Benchmark for C11H20N2O3 (P1)

Volume: calculated: r2SCAN+rVV10 8.07 Å³/atom; PET-OMAD-S+D3(BJ) (machine-learned potential) 8.015 Å³/atom; SevenNet-0+D3(BJ) (machine-learned potential) 8.107 Å³/atom; rVV10 8.172 Å³/atom; r2SCAN+D3(BJ) 8.131 Å³/atom | experiment: 8.64 Å³/atom (298 K, diffraction)